Calculated properties

- β1-Mg3In: r²SCAN+rVV10 magnetization M 0.0 μ_B/atom
- Na2AlRhO4 (C2/m, monoclinic): DD-RSH-CAM with spin-orbit coupling calculated E_g^dir − E_g (DD-RSH-CAM) 0.00 eV
- C15 YCo2: r2SCAN atomic volume 15 Å^3/atom [experiment: volume 15.65 Å³/atom (diffraction)]
- Sc3As2Se (Immm, orthorhombic): r²SCAN+rVV10 density 4.97 g/cm^3, energy relative to competing phases -4 meV per atom, cohesive energy E_c 5.32 eV atom⁻¹, D(E_F) 0.29 per eV per atom
- Ca10AlTi8NbSi10O50 (P-1, triclinic): r2SCAN formation energy -3.3 eV atom⁻¹
- CaCu5-type LaCu5 (P6/mmm, hexagonal): r2SCAN bulk resistivity at room temperature 23 μΩ cm
- Mg4Al3Cr4AsS16 (P2/m, monoclinic), (100) face: r2SCAN (remark: may be polar) specific surface energy 0.8 J m-2
- SrAg8Al4 (I4/mmm, tetragonal): r2SCAN formation energy -0.2 eV atom⁻¹